compound, symmetry, case, method, remark, work function Φ [eV], observed
IrSi(102), Pnma, "outer planes as cut: Si/Ir/Ir/Si at depths of 0.0/0.6/1.1/1.7 Å, axes: 5.6 × 3.3 × 6.3 Å", rev-vdW-DF2, not checked against measurements, 5.12, IrSi (Pnma): work function 5.08 eV (photoemission in UHV)
VAl₃(102), I4/mmm, axes: 3.8 × 3.8 × 8.3 Å, r²SCAN+rVV10//rev-vdW-DF2, not checked against measurements, 4.13, -
Al₃Ti(211), I4/mmm, "outer planes as cut: Al/Ti/Al/Al at depths of 0.0/0.4/0.8/1.3 Å, axes: 3.8 × 3.8 × 8.6 Å", optB88-vdW//rev-vdW-DF2, not checked against measurements, 4.07, -
MoSi₂(103), I4/mmm, "C11b structure, 16.2 Å slab, relaxed in the 1×1 cell, cut between atomic planes 2.00 Å apart, with Mo and Si outermost on both sides", DFT (r2SCAN), r2SCAN probably overstates the clean faces' magnetism, 4.60, MoSi2 (I4/mmm): work function 4.73 eV
Ni2Si, Pnma, "(110) surface, outer planes as cut: Si/Ni/Ni/Ni at depths of 0.0/0.1/0.5/0.8 Å, axes: 5.0 × 3.7 × 7.0 Å", r²SCAN+rVV10//rev-vdW-DF2, not checked against measurements, 4.94, Ni2Si (Pnma): work function 4.79 eV (polycrystal)
Ge-doped Cu(111) with 0.25 ML Ge substituted in the surface layer, -, -, RPBE, the added element's arrangement is assumed, 4.52, -
PtAl2, Fm-3m, "(210) surface, outer planes as cut: Pt/Al2/Pt/Al2 at depths of 0.0/0.7/1.3/2.0 Å", rev-vdW-DF2, not checked against measurements, 4.53, -
Cu-doped Ir(111) with 0.25 ML Cu substituted in the surface layer, -, -, RPBE, the added element's arrangement is assumed, 5.17, -
Ru, P63/mmc, "(30-32) surface, unreconstructed, terrace ending in a close pair of planes, vicinal to (10-11), lowest-energy edge termination in PBEsol, whose least coordinated atom is Ru with 8 neighbours", LDA on rescaled PBEsol geometries, not checked against measurements, 5.24, "Ru (hcp, P63/mmc): work function 4.71 eV (298 K)"
PtSi(101), Pnma, "outer planes as cut: Si/Si/Si/Si at depths of 0.0/0.7/1.5/2.2 Å, axes: 5.7 × 3.6 × 6.0 Å", RPBE//rev-vdW-DF2, not checked against measurements, 4.78, PtSi (Pnma): work function 5.4 eV (approximate mid-value of reported values)
NiSi₂(110), Fm3̄m, -, RPBE//rev-vdW-DF2, not checked against measurements, 4.52, NiSi2 (Fm-3m): work function 5.03 eV
Mo, Im3̄m, "(3 3 2̄) facet, unreconstructed, vicinal to (110)", r²SCAN+rVV10 on rescaled PBEsol geometries, not checked against measurements, 4.08, -
RuAl, Pm-3m, "(210) surface, unreconstructed, vicinal to (110), lowest-energy edge termination in PBEsol at midway chemical potentials, whose least coordinated atom is Al with 8 neighbours, with 0.5 more Al atoms per period than the crystal and its terraces would have", RPBE on rescaled PBEsol geometries, not checked against measurements, 4.16, -
CuAl(111), C2/m, "outer planes as cut: Cu/AlCu/Cu/Al2 at depths of 0.0/0.3/0.7/1.4 Å, axes: 12.1 × 4.1 × 6.9 Å", optB88-vdW//rev-vdW-DF2, not checked against measurements, 4.65, -
NiSi(011), Pnma, "outer planes as cut: Ni2/Si2/Si2/Ni2 at depths of 0.0/0.8/1.7/2.5 Å, axes: 5.2 × 3.4 × 5.6 Å", r²SCAN+rVV10//rev-vdW-DF2, not checked against measurements, 4.50, NiSi (Pnma): work function 4.84 eV (approximate value)
W, Im-3m, "(5 5 -2) surface, unreconstructed, vicinal to (110)", DFT-PBEsol, not checked against measurements, 4.44, -
pseudomorphic Ir monolayer on Rh(111), -, -, RPBE, the added element's arrangement is assumed, 5.36, -
Rh₂Si(100), Pnma, "outer planes as cut: Rh/Rh/Rh/Si at depths of 0.0/0.3/1.0/1.3 Å, axes: 5.5 × 3.9 × 7.4 Å", optB88-vdW//rev-vdW-DF2, not checked against measurements, 4.61, -
ZrSi₂(110), Cmcm, "outer planes as cut: Si/Zr/Zr/Si at depths of 0.0/0.5/1.3/1.8 Å, axes: 3.7 × 14.8 × 3.7 Å", optB88-vdW//rev-vdW-DF2, not checked against measurements, 4.39, ZrSi2 (Cmcm): work function 4.1 eV
Mo5Si3, I4/mcm, "(110) surface, outer planes as cut: Si/Mo2/Si2/Mo2 at depths of 0.0/0.1/1.1/2.1 Å, axes: 9.7 × 9.7 × 4.9 Å", r²SCAN+rVV10//rev-vdW-DF2, not checked against measurements, 4.58, -
"bare CoSi2(111), ending in a Si-Co-Si trilayer", -, -, RPBE, -, 5.04, -
Ti₅Si₃(101̄0), P6₃/mcm, outer planes as cut: Si2/Ti2/Ti2/Ti2Si2 at depths of 0.0/0.4/0.9/2.5 Å, rev-vdW-DF2, not checked against measurements, 4.75, Ti5Si3 (P63/mcm): work function 3.71 eV
single-crystal cobalt with (101̄0) surface orientation, -, -, r²SCAN+rVV10, -, 4.82, -
NbSi2, P6422, "(10-10) surface, outer planes as cut: Si2/Nb/Si2/Si at depths of 0.0/0.7/1.3/2.0 Å", optB88-vdW//rev-vdW-DF2, not checked against measurements, 4.82, NbSi2 (P6222): work function 4.34 eV
TiSi₂(111), Fddd, "outer planes as cut: Si/Si/Si/Ti at depths of 0.0/0.3/1.2/1.5 Å, axes: 4.8 × 8.3 × 8.5 Å", optB88-vdW//rev-vdW-DF2, not checked against measurements, 5.10, TiSi2 (Fddd): work function 3.95 eV
Zn-doped Al(111) with 0.25 ML Zn substituted in the surface layer, -, -, RPBE, the added element's arrangement is assumed, 3.88, -
TiN, Fm3̄m, "(3 1̄ 1) facet, unreconstructed, vicinal to (100), lowest-energy edge termination in PBEsol at midway chemical potentials, whose least coordinated atom is N with 3 neighbours, with 0.5 more N atoms per period than the crystal and its terraces would have", DFT-PBEsol, not checked against measurements, 4.52, -
NiAl, Pm3̄m, "(4 4 1̄) facet, unreconstructed, vicinal to (110), lowest-energy edge termination in PBEsol at midway chemical potentials, whose least coordinated atom is Al with 7 neighbours, with 0.5 more Al atoms per period than the crystal and its terraces would have", DFT-PBEsol, not checked against measurements, 4.65, -
NbAl₃(103), I4/mmm, "outer planes as cut: Al/Al/Nb/Al at depths of 0.0/0.6/1.2/1.7 Å, axes: 3.8 × 3.8 × 8.6 Å", rev-vdW-DF2, not checked against measurements, 4.51, -
VSi₂(112̄0), P6₂22, outer planes as cut: V2Si2/Si2/VSi2/V2Si4 at depths of 0.0/0.1/1.2/2.3 Å, r²SCAN+rVV10//rev-vdW-DF2, not checked against measurements, 4.37, VSi2 (P6222): work function 3.2 eV (298 K)
WAl5, P6322, "(10-11) surface, outer planes as cut: W/Al/Al/Al at depths of 0.0/0.3/0.6/1.0 Å", rev-vdW-DF2, not checked against measurements, 4.35, -
Pd₂Si(101̄1), P6̄2m, outer planes as cut: Si/Pd/Pd/Pd at depths of 0.0/0.2/0.7/1.0 Å, optB88-vdW//rev-vdW-DF2, not checked against measurements, 4.92, Pd2Si (P-62m): work function 5.1 eV (approximate mid-value of reported values)